Calculated properties

ordered In0.5Ga0.25Al0.25Sb [Cm] / DFT-PBEsol (remark: doubtful: it includes the strain energy of another functional's geometry) / E_f: -0.10 eV atom⁻¹
AlB3N4 [P-6m2], at 8 gigapascals / GW (G0W0@PBE) / calculated Eg^dir: 5.087 eV
TiGePTe2, freestanding sheet, in-plane strain: -1%, biaxial / DFT-PBE / density of electronic states g(E) within roughly 0.2 eV on either side of the Fermi level: 0.473 states/eV per atom
ordered CdSe0.75Te0.25 [Pmm2], cell parameters taken from Hg4Se3Te / DFT (LDA) / bulk elastic modulus: 48 GPa
CsCdF2I [Pmmm], ε_biax = +1% in the (001) plane, all other strains zero / DFT-PBE / mean nearest-neighbour (NN) spacing: 2.679 Å / shortest bond length from F to its first coordination sphere: 2.295 Å / maximum distance from F to its first-shell neighbors: 2.318 Å
B2 ScAl [Pm-3m] / DFT-PBE / calculated band gap: 0.00 eV
B2 MnPd, (001) biaxial strain, ε = +0.5% / SCAN / net spin moment: 0.00 Bohr magnetons per atom
lautite (CuAsS) [Pnma] / WC / E_f: -0.15 eV atom⁻¹; vs expt.: formation enthalpy = -64.11 kJ/mol (298 K, EMF with Cu+ solid electrolyte)